compound; space group; case; lab value; theory; remark; result
ZnHgTe2; R3m; -2% biaxial strain in the (0001) plane; -; Stillinger-Weber (force field); -; "ΔE vs. the undeformed cell 6.450 meV atom⁻¹; average in-plane stress (tensile positive) -1.628 GPa"
CoFe2Gd2Si9; Cmcm, No. 63; -; -; PBE+U; -; magnetic moment 1.04 μB/atom
LiSb3O8; P2_1/c, No. 14; at 3 GPa; -; PBEsol; -; hole effective mass (harmonic mean over directions) 1.523 m_0
RhMnAs; P-62m, No. 189; -; -; WC; -; magnetic moment 1.10 μB/atom
ordered Hf0.4Zr0.6N; R-3m, No. 166; +1.5% biaxial strain in the (0001) plane; -; PET-MAD-S 1.6 (machine-learned potential); -; V/N 12.2 Å³ per atom
HfZrNi2Sn2; R3m; -1% uniaxial strain along [0001]; -; PBE; -; "hole effective mass (harmonic mean over directions) 0.588 m_0; ΔE vs. the undeformed cell 1.096 meV atom⁻¹; stress along the uniaxial loading direction (positive for tension) -1.835 GPa"
Pb2BiNbO6; P4/mmm; at 6 GPa; -; MACE-MPA-0 (machine-learned potential); -; V/N 15.0 Å³ per atom
FeCu6GeS8; F-43m, No. 216; at 5 GPa; -; PBEsol; -; "unit-cell parameter a 10.19 Å; ρ 4.809 g/cm³; nearest-neighbor distance averaged over all atoms 2.191 Å; shortest S–X distance (X in the first shell) 2.139 Å; maximum first-shell bond length around sulfur 2.229 Å; ΔV/V0 -4.833 %"
nickel bromide; R-3m, No. 166; +1.6% biaxial strain in the (0001) plane; unstrained NiBr2 (R-3m): a = 3.7 Å, density 5.1 g/cm³; PBE+D3(BJ); -; "unit-cell parameter a 3.697 Å; lattice parameter c 17.96 Å; ρ 5.121 g/cm³; nearest-neighbor distance averaged over all atoms 2.544 Å; shortest Ni–X distance (X in the first shell) 2.544 Å; maximum first-shell bond length around nickel 2.544 Å"
3R-WS2; R3m; -1% biaxial strain in the (10-10) plane; unstrained WS2 (R3m): volume 17.74 Å³/atom (diffraction); PBE+D3(BJ); -; V/N 17.1 Å³ per atom
TiSiC2; P3m1, No. 156; -3% uniaxial strain along [0001], other dimensions held; -; HSE06; -; computed smallest direct gap 2.273 eV
Mg2PI; P3m1, No. 156; -; -; PBE; doubtful; hole effective mass (harmonic mean over directions) 0.406 m_0
rock-salt LuS; Fm-3m; -; volume 19.21 Å³/atom (diffraction); SevenNet-l3i5 (machine-learned potential); -; V/N 19.5 Å³ per atom
KI; Cmcm; on the lattice of TlI; -; rev-vdW-DF2; -; "nearest-neighbor distance averaged over all atoms 3.405 Å; mean K-site bond distance (CN = 9) 3.653 Å"
K4PI; R-3m; -; -; PET-OMAD-S (machine-learned potential); without LO-TO splitting; maximum zone-center phonon frequency (no LO-TO splitting) 223 cm^-1
Cu2BiSbS4; P21/m; -; -; SevenNet-0+D3(BJ) (machine-learned potential); -; formation energy per atom -0.35 eV atom⁻¹